Calculated properties

Q: What does GGA-PBE give for BaSrHfTaO6 (space group F-43m)?
A: The a-axis lattice constant is 8.258 Å.

Task: estimate the PBE+D3(BJ) result for Bi3SbTe6 (space group Cm).
Answer: a-axis lattice constant 7.547 Å, cell length b 4.357 Å and c-axis lattice parameter 20.27 Å

Q: What does DFT-LDA give for tin-site gallium (Ga_Sn) (next to 1 Ge and 3 Sn) in GeSn3 (space group P2/m) (doped with 16.7% gallium)?
A: The a-axis lattice constant is 7.539 Å, the cell length b is 4.333 Å, the c-axis lattice parameter is 7.583 Å, the mean dopant-site bond length (CN = 4) is 2.578 Å and the relative change in volume per atom is -5.676 %.

Task: estimate the GGA-PBEsol result for L21 Co2FeSi.
Answer: a-axis lattice constant 5.566 Å, crystal density 7.774 g/cc, average distance from each atom to its closest neighbor 2.410 Å and smallest interatomic separation 2.410 Å
When Co2FeSi (Fm-3m) is measured, a = 5.66 Å (L2_1, single crystal, Laue diffraction).

Q: What does GGA-PBEsol give for O substituting for N in TiMoN2 (space group P-3m1) (1 in 18)?
A: The a-axis lattice constant is 2.830 Å, the c-axis lattice parameter is 5.544 Å, the mean dopant-site bond length (CN = 6) is 2.180 Å and the relative change in volume per atom is 0.044 %.

Task: estimate the GGA-PBEsol result for Ni2InBi (space group Pmn21).
Answer: a-axis lattice constant 4.014 Å, cell length b 6.383 Å, c-axis lattice parameter 5.287 Å, crystal density 10.82 g/cc, average distance from each atom to its closest neighbor 2.602 Å and smallest interatomic separation 2.539 Å

Task: estimate the GGA-PBE result for La4N2S3 (space group Pnnm).
Answer: a-axis lattice constant 6.802 Å, cell length b 15.60 Å, c-axis lattice parameter 4.084 Å, crystal density 5.210 g/cc, average distance from each atom to its closest neighbor 2.577 Å and smallest interatomic separation 2.361 Å
Experiment gives La4N2S3 (Pnnm) a = 6.42, b = 15.814, c = 4.099 Å (single crystal, single-crystal X-ray diffraction, on the paper's own axes).

Q: What does PBE+D3(BJ) give for selenium-site antimony (Sb_Se) in W2S3Se (space group P-3m1) (1 of 6 replaced)?
A: The a-axis lattice constant is 3.182 Å, the c-axis lattice parameter is 24.78 Å, the mean dopant-site bond length (CN = 3) is 2.789 Å and the relative change in volume per atom is 0.556 %.

Q: What does GGA-PBEsol give for palladium-site silver (Ag_Pd) (next to 4 Au and 8 Pd) in MgPd6Au (space group P4/mmm) (1 of 24 replaced)?
A: The a-axis lattice constant is 3.917 Å, the c-axis lattice parameter is 7.852 Å, the mean dopant-site bond length (CN = 12) is 2.794 Å and the relative change in volume per atom is 0.462 %.

Q: What does r²SCAN give for indium-site lead (Pb_In) (site 2 of 3) in Sc2In3AlN6 (space group Pm) (1 of 6 replaced)?
A: The a-axis lattice constant is 5.577 Å, the cell length b is 3.221 Å, the c-axis lattice parameter is 7.929 Å, the mean dopant-site bond length (CN = 6) is 2.451 Å and the relative change in volume per atom is 2.498 %.

Task: estimate the GGA-PBE result for GaAl4N5 (space group C2/m).
Answer: a-axis lattice constant 9.644 Å, cell length b 2.907 Å, c-axis lattice parameter 7.125 Å, crystal density 4.731 g/cc, average distance from each atom to its closest neighbor 2.035 Å and cell angle beta (conventional cell) 119.5 degrees

Task: estimate the GGA-PBEsol result for Ta2V3CN4 (space group I4/mmm).
Answer: a-axis lattice constant 2.979 Å, c-axis lattice parameter 21.31 Å, crystal density 10.24 g/cc, average distance from each atom to its closest neighbor 2.046 Å and smallest interatomic separation 1.903 Å

Task: estimate the GGA-PBE result for RhCo (space group R-3m).
Answer: a-axis lattice constant 2.647 Å, c-axis lattice parameter 12.75 Å, crystal density 10.42 g/cc, average distance from each atom to its closest neighbor 2.617 Å and smallest interatomic separation 2.617 Å

Task: estimate the GGA-PBEsol result for SrPd2Ge2 (space group I4/mmm).
Answer: a-axis lattice constant 4.360 Å, c-axis lattice parameter 10.24 Å, crystal density 7.604 g/cc, average distance from each atom to its closest neighbor 2.677 Å and smallest interatomic separation 2.507 Å
In the lab, it shows a = 4.397, c = 10.065 Å (ThCr2Si2-type body-centered tetragonal, X-ray powder diffraction).

Q: What does GGA-PBE give for a (100) film of ZrAl3 (about 8 Å thick)?
A: The a-axis lattice constant is 3.959 Å, the cell length b is 9.018 Å, the average distance from each atom to its closest neighbor is 2.783 Å and the thickness excluding van der Waals radii is 6.037 Å.

Q: What does GGA-PBE give for 3R-AgRhO2?
A: The a-axis lattice constant is 3.107 Å and the c-axis lattice parameter is 18.84 Å.
As measured, AgRhO2 (R-3m) has a = 3.069, c = 18.591 Å (powder X-ray diffraction).

Task: estimate the GGA-PBEsol result for monoclinic CoAs2.
Answer: a-axis lattice constant 5.854 Å, cell length b 5.809 Å, c-axis lattice parameter 5.912 Å, crystal density 7.688 g/cc, average distance from each atom to its closest neighbor 2.310 Å and cell angle beta (conventional cell) 116.2 degrees
When it is measured, a = 5.911, b = 5.868, c = 5.959 Å (powder, on the paper's own axes) and the density is 7.479 g/cm³ (monoclinic, 300 K).

Q: What does GGA-PBE give for gallium-site aluminum (Al_Ga) (6-fold site) in Ga3Te4 (space group I41/amd) (1 of 12 replaced)?
A: The a-axis lattice constant is 8.362 Å, the c-axis lattice parameter is 11.84 Å, the mean dopant-site bond length (CN = 6) is 2.829 Å and the relative change in volume per atom is -0.247 %.

Q: What does GGA-PBEsol give for rocksalt LiH?
A: The a-axis lattice constant is 3.984 Å.
Measurements on it find a = 4.08 Å (NaCl type, 298 K).

Q: What does GGA-PBE give for Ge3Si7 (space group C2)?
A: The a-axis lattice constant is 12.42 Å, the cell length b is 5.556 Å and the c-axis lattice parameter is 8.777 Å.

Task: estimate the r²SCAN result for cadmium-site indium (In_Cd) in rocksalt CdO (doped with 25% indium).
Answer: a-axis lattice constant 4.759 Å, mean dopant-site bond length (CN = 6) 2.379 Å and relative change in volume per atom 2.190 %

Task: estimate the GGA-PBEsol result for aluminum-site zinc (Zn_Al) in GaAlInP3 (space group P3m1) (1 of 4 replaced).
Answer: a-axis lattice constant 3.935 Å, c-axis lattice parameter 9.740 Å, mean dopant-site bond length (CN = 4) 2.363 Å and relative change in volume per atom -0.718 %

Task: estimate the DFT-LDA result for arsenic-site germanium (Ge_As) (site 2 of 3) in Ga4AlP2As3 (space group Cm) (1 of 9 replaced).
Answer: a-axis lattice constant 6.782 Å, cell length b 3.918 Å, c-axis lattice parameter 16.12 Å, mean dopant-site bond length (CN = 4) 2.382 Å and relative change in volume per atom 0.054 %

Q: What does GGA-PBE give for monoclinic LaTaO4 (space group P21/c)?
A: The a-axis lattice constant is 7.764 Å, the cell length b is 5.590 Å and the c-axis lattice parameter is 7.862 Å.
As measured, it has a = 7.63, b = 5.579, c = 7.822 Å (monoclinic P21/c, ceramic, 303 K, powder diffraction, on the paper's own axes).

Q: What does GGA-PBE give for VSi3C4 (space group P3m1)?
A: The a-axis lattice constant is 3.100 Å and the c-axis lattice parameter is 10.37 Å.

Task: estimate the GGA-PBEsol result for zirconium-site lead (Pb_Zr) in Zr2CSe (space group R-3m) (1 of 14 replaced).
Answer: a-axis lattice constant 3.468 Å, c-axis lattice parameter 19.00 Å, mean dopant-site bond length (CN = 3) 2.496 Å and relative change in volume per atom 2.330 %

Q: What does r²SCAN give for ZnI2O6 (space group P21)?
A: The a-axis lattice constant is 5.497 Å, the cell length b is 5.119 Å, the c-axis lattice parameter is 9.423 Å and the cell angle beta (conventional cell) is 90.54 degrees.
As measured, ZnI2O6 (P21) has a = 10.931, b = 5.126, c = 10.929 Å (single crystal, single-crystal X-ray diffraction, on the paper's own axes).

Task: estimate the GGA-PBEsol result for ScInN2 (space group R-3m).
Answer: a-axis lattice constant 3.250 Å, c-axis lattice parameter 15.56 Å, crystal density 6.575 g/cc, average distance from each atom to its closest neighbor 2.261 Å and smallest interatomic separation 2.241 Å

Q: What does GGA-PBE give for Si substituting for P (site 1 of 2) in NbP (space group Imm2) (under -3% of biaxial strain in the (100) plane, 1 in 18)?
A: The a-axis lattice constant is 3.242 Å, the cell length b is 3.452 Å, the c-axis lattice parameter is 11.09 Å, the mean dopant-site bond length (CN = 6) is 2.551 Å and the relative change in volume per atom is 0.295 %.

Task: estimate the GGA-PBE result for tellurium-site antimony (Sb_Te) (4-fold site) in B2Te5 (space group I4/m) (1 of 20 replaced).
Answer: a-axis lattice constant 7.974 Å, c-axis lattice parameter 6.148 Å, mean dopant-site bond length (CN = 4) 3.109 Å and relative change in volume per atom -0.566 %

Q: What does GGA-PBE give for PtNi3Si8 (space group P4/mmm)?
A: The a-axis lattice constant is 3.936 Å and the c-axis lattice parameter is 10.97 Å.

Task: estimate the r²SCAN result for LaCu2In (space group Fm-3m).
Answer: a-axis lattice constant 6.853 Å
In experiments on it, a = 6.856 Å (diffraction).